[BEEF-vdW] MgGa2GeN4 (I-42m), -1.5% uniaxial strain along [001] (remark: without LO-TO splitting): top optical phonon = 680 cm⁻¹
[DFT-PBEsol] NaCd2AlS4 (I-42m) (remark: without LO-TO splitting): top optical phonon = 438 cm⁻¹
[DFT (r2SCAN)] TaCoCuAl (F4̄3m) (remark: without LO-TO splitting): top optical phonon = 307 cm⁻¹
[PBEsol+D3] zincblende mercury telluride, +2% uniaxial strain along [111] (remark: without LO-TO splitting): top optical phonon = 116 cm⁻¹ [measured: HgTe (zinc blende, F-43m): highest zone-centre phonon 116 cm⁻¹ (film, 1.5 K, resonant Raman scattering)]
[DFT (r2SCAN)] Ag3AlGa2O6 (C2/m), +2% uniaxial strain along [001] (remark: without LO-TO splitting): top optical phonon = 672 cm⁻¹
[DFT (r2SCAN)] magnesium metasilicate post-perovskite (Cmcm) (remark: without LO-TO splitting): top optical phonon = 831 cm⁻¹ [measured: MgSiO3 (R-3): highest zone-centre phonon 802 cm⁻¹ (powder, 293 K, Raman spectroscopy)]
[DFT (r2SCAN)] SrCdO₂ (Pnma) (remark: without LO-TO splitting): top optical phonon = 542 cm⁻¹
[DFT (r2SCAN)] Sr₂YAgSe₄ (P2/m), at 2 GPa (remark: without LO-TO splitting): top optical phonon = 202 cm⁻¹
[PET-OMAD-S (machine-learned potential)] Nb₃Ru (Fm3̄m) (remark: without LO-TO splitting): top optical phonon = 225 cm⁻¹
[rVV10] LiYCl₄ (C2/m), +2% uniaxial strain along [010] (remark: without LO-TO splitting): top optical phonon = 298 cm⁻¹
[hybrid DFT (HSE06)] Ga₂Al₂P₃Sb (R3m) (remark: without LO-TO splitting): top optical phonon = 453 cm⁻¹
[DFT (r2SCAN)] RbNbSe₃ (Cmc2₁), +1% biaxial strain in the (001) plane (remark: without LO-TO splitting): top optical phonon = 325 cm⁻¹